First-principles data

| Compound | Space group | Theory | Result | expt. |
|---|---|---|---|---|
| B3 magnesia | - | r2SCAN | atomic volume 11.9 A^3/atom | MgO (Fm-3m): volume 9.34 Å³/atom (diffraction) |
| Mg2CoMnO4 | R3m | r²SCAN+U | maximum local magnetic moment 4.21 μB; spontaneous magnetization 0.00 T | - |